{"formula": "AsIn4N2P", "sg": "Pm, No. 6", "case": "applied [010]–[001] shear of +4.5%", "xc": "HSE06", "calculated band-gap energy [eV]": 0.00}
{"formula": "Na-La-Au-Bi compound NaLaAuBi", "sg": "F-43m, No. 216", "xc": "HSE06", "calculated band-gap energy [eV]": 0.31}
{"formula": "cesium bismuth fluoride (CsBi2F7)", "sg": "Cmmm, No. 65", "case": "uniaxial [001] strain of +0.75%", "xc": "r2SCAN+D4", "calculated band-gap energy [eV]": 4.09}
{"formula": "zirconium oxide (ZrO2)", "sg": "Pca21, No. 29", "case": "+1% biaxial strain parallel to (010)", "xc": "HSE06", "calculated band-gap energy [eV]": 5.46, "lab value": "unstrained ZrO2 (phase not stated): band gap 5.8 eV"}
{"formula": "AgCuIn2Te4", "sg": "I-4", "case": "at 3 GPa", "xc": "PBEsol", "calculated band-gap energy [eV]": 0.18}
{"formula": "GeH3Na", "sg": "P21/m, No. 11", "xc": "HSE06", "calculated band-gap energy [eV]": 3.36}
{"formula": "BCuSe2", "sg": "I-42d, No. 122", "case": "cell parameters taken from CuBS2", "xc": "LDA", "calculated band-gap energy [eV]": 0.96}
{"formula": "HI", "sg": "Cmc21, No. 36", "case": "at 1 GPa", "xc": "rVV10", "calculated band-gap energy [eV]": 2.32}
{"formula": "Au2MgSSe3Sn", "sg": "Cm, No. 8", "xc": "HSE06", "calculated band-gap energy [eV]": 0.68}
{"formula": "Al2B3N5", "sg": "R3m, No. 160", "case": "-0.75% biaxial strain parallel to (0001)", "xc": "DD-RSH-CAM", "calculated band-gap energy [eV]": 4.82}
{"formula": "copper titanium telluride (Cu4TiTe4)", "sg": "I-42m, No. 121", "xc": "LDA", "calculated band-gap energy [eV]": 0.93}
{"formula": "Ge3S2Se3Sn2", "sg": "R3m, No. 160", "xc": "MS0", "remark": "doubtful: the gap is so narrow that the bands may be crossed or inverted", "calculated band-gap energy [eV]": 0.08}
{"formula": "As2Ba3O8", "sg": "R-3m, No. 166", "xc": "DD-r2SCANH+SOC", "calculated band-gap energy [eV]": 7.99}
{"formula": "Nb-Cr-Re compound Nb10CrRe", "sg": "I4/mmm, No. 139", "xc": "LDA", "calculated band-gap energy [eV]": 0.00}
{"formula": "Sr2Cr3As2O2", "sg": "I-4m2", "case": "-2% biaxial strain in the (001) plane", "xc": "PBEsol", "calculated band-gap energy [eV]": 0.00}
{"formula": "AsGaIn2P2", "sg": "Imm2, No. 44", "xc": "r2SCAN0", "calculated band-gap energy [eV]": 2.15}
{"formula": "barium lutetium oxide (Ba3Lu4O9)", "sg": "R32, No. 155", "case": "applied [11-20]–[1-100] shear of +5.4%", "xc": "DSH", "calculated band-gap energy [eV]": 6.01, "lab value": "unstrained Ba3Lu4O9 (R3): band gap 5.64 eV (powder, diffuse reflectance)"}
{"formula": "potassium rubidium lithium sulfide (KRbLi2S2)", "sg": "P4mm, No. 99", "xc": "r²SCAN", "calculated band-gap energy [eV]": 3.54}
{"formula": "hafnium indium boride (Hf2InB2)", "sg": "Cmmm, No. 65", "xc": "PBEsol", "calculated band-gap energy [eV]": 0.00}
{"formula": "BaCa4Cd", "sg": "P4/mmm", "case": "-1.5% biaxial strain in the (001) plane", "xc": "r2SCAN+D3(BJ)+SOC", "calculated band-gap energy [eV]": 0.00}
{"formula": "W-Nb-Rh compound WNb2Rh3", "sg": "P4/mmm, No. 123", "xc": "HSE06", "calculated band-gap energy [eV]": 0.00}
{"formula": "Nb-Ru-Co compound Nb2RuCo", "sg": "P4/mmm, No. 123", "xc": "HSE06", "calculated band-gap energy [eV]": 0.00}
{"formula": "Ge4S7Te", "sg": "Pm, No. 6", "case": "cell parameters taken from Hf4S7Te", "xc": "r²SCAN", "calculated band-gap energy [eV]": 0.00}
{"formula": "Ba3In2Zn", "sg": "P4/mmm", "case": "on the lattice of Ba3Mg2Zn", "xc": "HSE06", "calculated band-gap energy [eV]": 0.00}
{"formula": "stannite Cu2S4SnZn", "xc": "r²SCAN", "calculated band-gap energy [eV]": 0.33}
{"formula": "Cs-Ba-Sr-Bi compound Cs4Ba3SrBi4", "sg": "I-42m, No. 121", "xc": "PBEsol", "calculated band-gap energy [eV]": 0.58}
{"formula": "N", "sg": "P-1, No. 2", "case": "at 2 GPa", "xc": "GW (G₀W₀@r2SCAN)", "calculated band-gap energy [eV]": 12.28, "lab value": "N2 (Pa-3): optical gap 8.5 eV (film, 6 K, VUV absorption)"}
{"formula": "GeIn2MgN4", "sg": "I-42m, No. 121", "xc": "MGGAC", "calculated band-gap energy [eV]": 1.48}
{"formula": "GeSbSe3", "sg": "R-3, No. 148", "xc": "HSE06+D3(BJ)", "calculated band-gap energy [eV]": 0.39}
{"formula": "copper indium aluminum selenide (Cu2InAlSe4)", "sg": "I-4, No. 82", "case": "-0.75% biaxial strain parallel to (001)", "xc": "HSE06", "calculated band-gap energy [eV]": 1.51}
{"formula": "copper antimonide (Cu4Sb)", "sg": "I4/m, No. 87", "xc": "HSE12", "calculated band-gap energy [eV]": 0.00}
{"formula": "AgAl7", "sg": "Cmmm", "xc": "vdW-DF", "calculated band-gap energy [eV]": 0.00}